We ran r2SCAN+D3(BJ)-ATM on BaTiO3 (R-3) (remark: without LO-TO splitting) and found that its highest Γ-point phonon frequency is 697 cm⁻¹. Experiment gives BaTiO3 (P4mm) a highest zone-centre phonon of 519 cm⁻¹ (polycrystal, Raman).
We ran GGA-PBEsol on ordered Sn0.25Ge0.125Si0.625 (P3m1, no. 156) and found that its elastic stiffness coefficient c44 is 35.31 GPa, its Poisson's ratio (Hill) is 0.260, its empirically estimated Vickers hardness is 6.109 GPa, its longitudinal wave speed cL in a polycrystal is 5.616 km/s, its transverse acoustic velocity vT in polycrystalline form is 3.199 km/s and its ΘD (elastic) is 368.8 K.
When Al3NPAs (Imm2, no. 44) is calculated with r²SCAN, the heat of formation is -0.73 eV/atom.
We ran LAK on As3BN4 (P-43m, no. 215) and found that its N(E) within ~0.2 eV of EF is 0.534 states/eV per atom.
We ran HSE on Al2BiSe (R-3m, no. 166) and found that its lowest zone-center optical phonon frequency (negative if imaginary) is 59.60 cm⁻¹.
When SrCa4CdTe6 (C2/m) is calculated with rev-vdW-DF2 (remark: without LO-TO splitting), the highest Γ-point phonon frequency is 208 cm⁻¹.
When Zr3N2 (R-3m, no. 166) (at 3 GPa) is calculated with HSE, the lowest zone-center optical phonon frequency (negative if imaginary) is 104.0 cm⁻¹.
We ran BEEF-vdW on Cd5ZnS4Se2 (Pmm2, no. 25) and found that its electron effective mass is 0.10 m_0.
When ordered Cd0.75Hg0.25Te (R3m, no. 160) (at 2 GPa) is calculated with LDA, the lowest zone-center optical phonon frequency (negative if imaginary) is 18.12 cm⁻¹.
We ran BEEF-vdW on NbRuMo4 (P3m1) and found that its average volume per atom is 15.9 Å^3/atom.
When SrClI (P4/nmm, no. 129) (on the lattice of SrBrI) is calculated with GW (G0W0@HSE06), the computed band gap is 6.07 eV.
We ran HSE on YWO4 (Cmmm, no. 65) (-3% biaxial strain in the (001) plane, other dimensions held) (remark: without LO-TO splitting) and found that its highest Γ-point phonon frequency is 896 cm⁻¹.
When MgPb2SnS4 (C2/m, no. 12) is calculated with LDA, the computed band gap is 0.26 eV.
We ran GGA-PBEsol on germanium dioxide (I41/amd, no. 141) and found that its highest Gamma-point phonon wavenumber of the calculated cell is 797.1 cm⁻¹.
We ran r²SCAN on Mg3Cu2In (P4/mmm) (+1.5% biaxial strain in the (001) plane, other dimensions held) (remark: doubtful: the k-mesh, or the interpolation on it, may be too coarse) and found that its longest center-to-vertex distance in the In coordination polyhedron is 3.256 Å.
We ran HSE on KRb3I4Br2Cl2 (P1, no. 1) and found that its computed band gap is 3.03 eV.
When LaYIrPd (F-43m, no. 216) is calculated with GGA-PBEsol, the ΘD (elastic) is 204.3 K.
When CaCuNiGa2 (I-4m2, no. 119) is calculated with r²SCAN (remark: doubtful), the Drude ħω_p (c-axis component) is 5.538 eV and the c-axis resistivity–mean free path product is 12.38 10⁻¹⁶ Ω m².
We ran SCAN on indium arsenate (Cmcm, no. 63) (remark: doubtful: it includes the strain energy of another functional's geometry) and found that its heat of formation is -1.61 eV/atom. In experiments on InAsO4 (phase not stated), the formation enthalpy is -233.8 kcal/mol (298 K).
When ZrAgGa2 (P4/mmm, no. 123) is calculated with HSE, the elastic stiffness coefficient c33 is 175.7 GPa, the elastic stiffness coefficient c44 is 65.39 GPa, the Poisson's ratio (Hill) is 0.278, the longitudinal wave speed cL in a polycrystal is 4.831 km/s, the transverse acoustic velocity vT in polycrystalline form is 2.677 km/s and the ΘD (elastic) is 341.1 K.
We ran r²SCAN on HfRuCuSi2 (I-4m2, no. 119) (+1.5% biaxial strain in the (001) plane) and found that its lowest zone-center optical phonon frequency (negative if imaginary) is 109.0 cm⁻¹.
We ran GGA-PBEsol on Nb2Cu (P4/nmm, no. 129) and found that its c-axis resistivity–mean free path product is 14.71 10⁻¹⁶ Ω m².
When B4 magnesium selenide (+2% biaxial strain in the (0001) plane) is calculated with GW (G0W0@r2SCAN), the computed band gap is 4.24 eV. As measured, unstrained MgSe (zincblende, F-43m) has a band gap of 4.0 eV.
When Ti4Ru3Al (Pmmm) is calculated with r²SCAN, the heat of formation is -0.71 eV/atom.